First-principles data

Bi2Mn2Al2O9 (Pbam)
functional: PBE+U
maximum spin magnetic moment on a single atom: 3.830 μB

MnNiSiO4 (Pnma)
functional: r²SCAN
maximum spin magnetic moment on a single atom: 4.540 μB

K3NaMnO4 (C2/c)
functional: r²SCAN
maximum spin magnetic moment on a single atom: 3.370 μB

TiCrO3 (R3c)
functional: SCAN
remark: doubtful
maximum spin magnetic moment on a single atom: 2.490 μB

LaBi2FeO6 (R3)
functional: PBEsol
maximum spin magnetic moment on a single atom: 3.893 μB

Mn2CrGaO5 (P6_3/mmc)
functional: r²SCAN
maximum spin magnetic moment on a single atom: 4.440 μB

La2MnAlO6 (P4/mmm)
functional: r²SCAN
maximum spin magnetic moment on a single atom: 3.295 μB

BaSrMn2O6 (P-6m2), spins antiparallel between neighbouring (0001) planes
functional: PBE
maximum spin magnetic moment on a single atom: 2.480 μB
energy relative to the FM-initialized state: -232.8 meV per Mn atom

Na16Eu6C (Im-3m)
functional: PBE+U
maximum spin magnetic moment on a single atom: 6.800 μB

CdNiFe4O8 (R3m)
functional: r²SCAN
maximum spin magnetic moment on a single atom: 4.100 μB

Hg2MnAlO5 (Ima2)
functional: r²SCAN
maximum spin magnetic moment on a single atom: 3.840 μB

manganese sulfide (P6_3/mmc)
functional: LDA
maximum spin magnetic moment on a single atom: 3.553 μB
measured: MnS (Fm-3m): ordered moment 4.54 μB (powder, for Mn, 4.2 K, neutron diffraction)

Mn3Pt8Ni12Si6 (Fm-3m)
functional: PBE
maximum spin magnetic moment on a single atom: 3.880 μB

CeLaZn4 (Imm2), (001)-plane biaxial strain: -1.5%
functional: PBEsol
maximum spin magnetic moment on a single atom: 0.296 μB
total energy per atom referenced to zero strain: 2.363 meV per atom
average in-plane stress (σ_xx + σ_yy)/2 (tensile > 0): -1.135 GPa

La2YCr3O9 (P6_3cm)
functional: r²SCAN
maximum spin magnetic moment on a single atom: 2.890 μB

TiHf2NbO8 (Cmm2)
functional: PBE
maximum spin magnetic moment on a single atom: 0.452 μB